First-principles data

C5N4 (space group R3c), +3% biaxial strain in the (11-20) plane | HSE06+D3 | computed minimum direct band gap 7.738 eV | median of the optical transition energies 10.37 eV | elastic strain energy 0.548 meV/atom | average in-plane normal stress (+ tensile, − compressive) 0.461 GPa
Ta3Au2 (space group I4/mmm) | MACE-MPA-0 (machine-learned potential) | frequency of the lowest Γ-point optical mode (negative values denote imaginary frequencies) 74.00 cm⁻¹
Ba2HfTaO6 (space group P4/mmm) | LDA | volume 13.6 Å³ per atom
Mg2LaNi9 (space group R-3m) | PBEsol+U+SOC (remark: doubtful) | magnetic moment per atom 0.16 μ_B/atom
CdNiC2O6 (space group R-3) | r2SCAN | formation energy -1.48 eV atom⁻¹
Au3Cu2 (space group P-3m1) | MS2 (remark: doubtful: it includes the strain energy of another functional's geometry) | formation energy 0.08 eV atom⁻¹
Sr5O4Se (space group C2/m) | MACE-MPA-0 (machine-learned potential) | volume 20.9 Å³ per atom
C14H10P2 (space group P21/c) | DD-RSH-CAM | computed band gap 4.07 eV
Zr3TiC2Ga2 (space group P3m1) | PET-MAD-S 1.6 (machine-learned potential) (remark: without LO-TO splitting) | ω_max(Γ) 583 cm⁻¹
MgZnO2 (space group P3m1), -3% uniaxial strain along [11-20] | PET-OMAD-S (machine-learned potential) | volume 11.7 Å³ per atom
S (space group I4/mmm), at 1 GPa | LDA (remark: without LO-TO splitting) | ω_max(Γ) 732 cm⁻¹; vs lab value: S (Fddd) at ambient pressure: highest zone-centre phonon 477 cm⁻¹ (the highest of the modes with A_g symmetry, below 20 K, by vibrational spectroscopy)
Ru2Mn (space group P-3m1), on the lattice of Fe2Mn | HISS | near-Fermi-level density of states (DOS, window half-width ≈ 0.2 eV) 0.568 states/eV per atom | DOS spin polarization near EF -32.32 % | largest on-site spin moment 3.459 Bohr magnetons
Cu7Au (space group P-6m2) | EAM (force field) | isotropic shear modulus μ (Hill approximation) 27.90 GPa | Young's modulus (Voigt–Reuss–Hill average) 77.59 GPa | c11 154.6 GPa | c12 110.6 GPa | c13 73.93 GPa | c33 240.7 GPa
Co4RhNiAl6 (space group Imm2), -1% uniaxial strain along [001] | PET-OMat-S (machine-learned potential) | volume 12.0 Å³ per atom
NbRu3 (space group I4/mmm) | PBEsol | volume 14.3 Å³ per atom
Mo3Ru2Cu3 (space group R32) | MACE-MPA-0 (machine-learned potential) (remark: without LO-TO splitting) | ω_max(Γ) 281 cm⁻¹